Calculated properties

1. RbTlMoBr6 in P-31c: hybrid DFT (HSE06) calculated band gap 1.05 eV
2. SnHgBaS$_{4}$ in Pnn2, no. 34: hybrid DFT (HSE06) calculated band gap 2.98 eV [observed: SnHgBaS4 (Ama2): band gap = 2.77 eV (powder)]
3. SnBi$_{2}$Ag$_{3}$Te$_{6}$ in C2/m, no. 12: r²SCAN+rVV10 calculated band gap 0.00 eV
4. Ga$_{4}$Sb$_{3}$As in I-42m, no. 121: hybrid DFT (HSE06) calculated band gap 0.88 eV [observed: GaAs0.25Sb0.75 (alloy, F-43m): band gap = 0.68 eV (polycrystal, 300 K, optical)]